First-principles data

AlB2-type holmium diboride (+2% isotropic strain within the (0001) plane) was studied in DFT-r2SCAN, where its net magnetic moment μ equals 1.3 μB per atom. In the lab, HoB2 (P6/mmm) shows a net moment of 3 μB/atom (in a field of 5 T, at 2 K, by magnetisation, on a single crystal).